Simulation summary

PET-OMat, harmonic, on a structure that the potential relaxed and DFT didn't run on B2 CsCl (remark: without LO-TO splitting) finished: ω_max(Γ) = 74 cm^-1 [expt.: CsCl (Pm-3m): highest zone-centre phonon 101 cm⁻¹ (film, far-infrared transmission)]
r2SCAN+rVV10 run on Nb2CAs MAX phase (remark: without LO-TO splitting) finished: ω_max(Γ) = 606 cm^-1